| Crystal | Symmetry | Case | Method | Calculated minimum direct band gap [eV] | observed |
|---|---|---|---|---|---|
| cubic barium sulfate | - | - | PBE0@PBE | 7.033 | - |
| NaBiTi2O6 | P4mm | at 8 GPa | optB88-vdW | 2.424 | Bi0.5Na0.5TiO3 (rhombohedral perovskite, R3c) at ambient pressure: band gap = 3.3 eV |
| LiGeTaO5 | C2/c, #15 | uniaxially strained by +2.4% along [010] | DFT-PBE | 3.753 | - |
| ordered Ge0.2Si0.8C | R3m, #160 | - | DFT (LDA) | 2.648 | - |